Computed values

Ti$_{2}$CGa MAX phase (space group P6$_{3}$/mmc, hexagonal) by PBE => computed VBM–CBM gap 0.00 eV
MoTaCN (space group P3m1, trigonal) by BLYP => N(E) within ~0.2 eV of E$_{F}$ 0.309 states/eV per atom
Hg$_{3}$Zr (space group Pm$\bar{3}$m, cubic) by PBEsol => compression modulus 103 GPa
zinc(II) sulfate (space group I$\bar{4}$, tetragonal) by HSE06@PBE => computed direct band gap 7.137 eV
Al$_{2}$CuTi (space group P$\bar{6}$m2, hexagonal) by PBEsol => enthalpy of formation -0.25 eV/atom
wurtzite beryllium monoxide, at 6 GPa by PET-OMAD-S (machine-learned potential) => atomic volume 6.7 Å³/atom; vs lab value: BeO (P63mc) at ambient pressure: volume = 6.90 Å³/atom (diffraction)
TiSi$_{2}$C$_{3}$ (space group I$\bar{4}$m2, tetragonal), +2% biaxial strain in the (001) plane by PBE => harmonic mean of the directional hole effective masses 0.758 m_e, strain-induced change in total energy 8.692 meV/atom, mean in-plane stress (negative in compression) 6.199 GPa
TaTl$_{3}$O$_{4}$ (space group I$\bar{4}$3m, cubic) by r2SCAN+rVV10 => harmonic mean of the directional hole effective masses 1.441 m_e
antifluorite sodium monoxide by LAK => atomic volume 13.8 Å³/atom; vs lab value: volume = 14.25 Å³/atom (diffraction)
zinc blende boron monoarsenide, at 6 GPa by GFN1-xTB (tight binding) => atomic volume 12.6 Å³/atom; vs lab value: BAs (F-43m) at ambient pressure: volume = 13.63 Å³/atom (diffraction)
B2 TiRu by PBEsol => electron-phonon interaction constant lambda 0.140, mean free path l$_{e}$ of conduction electrons at room temperature 34.08 nm
Y2C (space group R-3m), +1.5% biaxial strain in the (0001) plane by PBEsol => atomic volume 22.8 Å³/atom; vs lab value: unstrained Y2C (R-3m): volume = 22.71 Å³/atom (diffraction)
calcium dicarbide-I (space group I4/mmm, tetragonal), +3% uniaxial strain along [110] by PET-OMat-S (machine-learned potential) => strain-induced change in total energy 3.558 meV/atom, applied uniaxial stress (σ > 0 for tension) 2.286 GPa
argutite (germanium(IV) oxide), +1.5% biaxial strain in the (001) plane by PBE => computed direct band gap 1.495 eV; vs lab value: unstrained GeO2 (rutile, P42/mnm): band gap = 4.68 eV
Mg$_{2}$CaAs$_{2}$ (space group P$\bar{3}$m1, trigonal), at 2 GPa by GW (G0W0 from PBE) => computed VBM–CBM gap 1.96 eV
wurtzite zinc monosulfide (space group P6$_{3}$mc, hexagonal) by Stillinger-Weber (force field) => atomic volume 19.7 Å³/atom; vs lab value: volume = 19.81 Å³/atom (diffraction)